{"formula": "FeSi-type PtAl", "case": "-0.8% biaxial strain in the (111) plane", "xc": "CHGNet 0.3.0 (machine-learned potential)", "remark": "without LO-TO splitting", "highest Γ-point phonon frequency [cm^-1]": 279}
{"formula": "tetragonal In3Al2P5", "sg": "I-4m2, #119", "xc": "GGA-PBEsol", "remark": "without LO-TO splitting", "highest Γ-point phonon frequency [cm^-1]": 423}
{"formula": "orthorhombic Sc3TiN4", "sg": "Cmmm, #65", "xc": "GGA-PBEsol", "remark": "without LO-TO splitting", "highest Γ-point phonon frequency [cm^-1]": 663}
{"formula": "Ni2GeO4", "sg": "Fd-3m", "case": "at 12 GPa", "xc": "rigid-ion Morse (force field)", "remark": "without LO-TO splitting", "highest Γ-point phonon frequency [cm^-1]": 957}
{"formula": "orthorhombic Al2SSe2", "sg": "Imm2, #44", "xc": "r2SCAN+D3(BJ)", "remark": "without LO-TO splitting", "highest Γ-point phonon frequency [cm^-1]": 497}
{"formula": "MgAg2GeS4", "sg": "P-42m", "xc": "PET-OMAD-S (machine-learned potential)", "remark": "without LO-TO splitting", "highest Γ-point phonon frequency [cm^-1]": 352}
{"formula": "monoclinic VNi5", "sg": "C2/m, #12", "case": "+1.5% uniaxial strain along [001]", "xc": "PET-OMat-S (machine-learned potential)", "remark": "without LO-TO splitting", "highest Γ-point phonon frequency [cm^-1]": 273}
{"formula": "orthorhombic In2Ga3Sb5", "sg": "Imm2, #44", "xc": "PET-OMat-S (machine-learned potential)", "remark": "without LO-TO splitting", "highest Γ-point phonon frequency [cm^-1]": 201}
{"formula": "In5Al2As5P2", "sg": "R3m", "xc": "PET-MAD-S 1.6 (machine-learned potential)", "remark": "without LO-TO splitting", "highest Γ-point phonon frequency [cm^-1]": 389}
{"formula": "monoclinic In4TeSe2S", "sg": "Cm, #8", "case": "-4.5% biaxial strain in the (100) plane", "xc": "r2SCAN+D3(BJ)", "remark": "without LO-TO splitting", "highest Γ-point phonon frequency [cm^-1]": 295}
{"formula": "trigonal SrCuO6I", "sg": "P312, #149", "xc": "HSE", "remark": "without LO-TO splitting", "highest Γ-point phonon frequency [cm^-1]": 735}
{"formula": "PtN2", "sg": "Pa-3", "xc": "GGA-PBEsol", "remark": "without LO-TO splitting", "highest Γ-point phonon frequency [cm^-1]": 914, "measured": "highest zone-centre phonon 892 cm⁻¹ (Raman)"}
{"formula": "tetragonal Pt2AuCu3", "sg": "P4/mmm, #123", "xc": "HSE", "remark": "without LO-TO splitting", "highest Γ-point phonon frequency [cm^-1]": 207}
{"formula": "CsCl-type KH", "sg": "Pm-3m, #221", "case": "+1.2% biaxial strain in the (001) plane", "xc": "PET-OMat-S+D3(BJ) (machine-learned potential)", "remark": "without LO-TO splitting", "highest Γ-point phonon frequency [cm^-1]": 428}
{"formula": "CsAuMgTe2", "sg": "Cmme", "xc": "GGA-PBEsol", "remark": "without LO-TO splitting", "highest Γ-point phonon frequency [cm^-1]": 282}
{"formula": "Ti2YS", "sg": "R3m", "case": "on the lattice of Ti2InS", "xc": "GGA-PBEsol", "remark": "without LO-TO splitting", "highest Γ-point phonon frequency [cm^-1]": 470}
{"formula": "rhombohedral Cu2TeBr6", "sg": "R-3, #148", "case": "+2.4% uniaxial strain along [1-100]", "xc": "rVV10", "remark": "without LO-TO splitting", "highest Γ-point phonon frequency [cm^-1]": 195}
{"formula": "monoclinic Cd2MgHg2ZnS6", "sg": "Cm, #8", "case": "-1% biaxial strain in the (001) plane", "xc": "GGA-PBEsol", "remark": "without LO-TO splitting", "highest Γ-point phonon frequency [cm^-1]": 359}
{"formula": "orthorhombic Mg6La4CdAg", "sg": "Fmm2, #42", "xc": "r²SCAN", "remark": "without LO-TO splitting", "highest Γ-point phonon frequency [cm^-1]": 249}
{"formula": "tetragonal Zr6WPt", "sg": "I4/mmm, #139", "case": "at 3 GPa", "xc": "r²SCAN", "remark": "without LO-TO splitting", "highest Γ-point phonon frequency [cm^-1]": 208}
{"formula": "monoclinic Ga2PbTe4", "sg": "C2/m, #12", "xc": "r²SCAN", "remark": "without LO-TO splitting", "highest Γ-point phonon frequency [cm^-1]": 245}
{"formula": "cubic HgAl2", "sg": "Fm-3m, #225", "xc": "PET-OMat-S (machine-learned potential)", "remark": "without LO-TO splitting", "highest Γ-point phonon frequency [cm^-1]": 204}
{"formula": "orthorhombic Mg2ZnSSe2", "sg": "Imm2, #44", "xc": "GGA-PBEsol", "remark": "without LO-TO splitting", "highest Γ-point phonon frequency [cm^-1]": 338}
{"formula": "orthorhombic Ru2IrNi", "sg": "Pmm2, #25", "xc": "GGA-PBEsol", "remark": "without LO-TO splitting", "highest Γ-point phonon frequency [cm^-1]": 238}
{"formula": "tetragonal YLuV2Se8", "sg": "I-4, #82", "case": "+0.75% biaxial strain in the (001) plane", "xc": "GGA-PBEsol", "remark": "without LO-TO splitting", "highest Γ-point phonon frequency [cm^-1]": 337}
{"formula": "trigonal Cd2Be2STe3", "sg": "P3m1, #156", "xc": "r²SCAN", "remark": "without LO-TO splitting", "highest Γ-point phonon frequency [cm^-1]": 507}
{"formula": "monoclinic CdHg2In3Sb3S3", "sg": "Cm, #8", "xc": "GGA-PBEsol", "remark": "without LO-TO splitting", "highest Γ-point phonon frequency [cm^-1]": 282}
{"formula": "rhombohedral Hg5Se2Te3", "sg": "R3m, #160", "case": "+1.5% uniaxial strain along [1-100], other dimensions held", "xc": "SevenNet-l3i5 (machine-learned potential)", "remark": "without LO-TO splitting", "highest Γ-point phonon frequency [cm^-1]": 154}
{"formula": "cubic RuGe", "sg": "Pm-3m, #221", "xc": "LDA", "remark": "without LO-TO splitting", "highest Γ-point phonon frequency [cm^-1]": 169}
{"formula": "trigonal ZrPt2Se3Te3", "sg": "P3m1, #156", "xc": "rVV10", "remark": "without LO-TO splitting", "highest Γ-point phonon frequency [cm^-1]": 219}
{"formula": "ScAl3N4", "sg": "R3m", "case": "+0.75% biaxial strain in the (0001) plane", "xc": "GGA-PBEsol", "remark": "without LO-TO splitting", "highest Γ-point phonon frequency [cm^-1]": 798}
{"formula": "SrOs2O6", "sg": "P-31m", "xc": "GGA-PBEsol", "remark": "doubtful: differences from other cells or methods may come from unequal k-meshes, smearings or other settings; without LO-TO splitting", "highest Γ-point phonon frequency [cm^-1]": 655}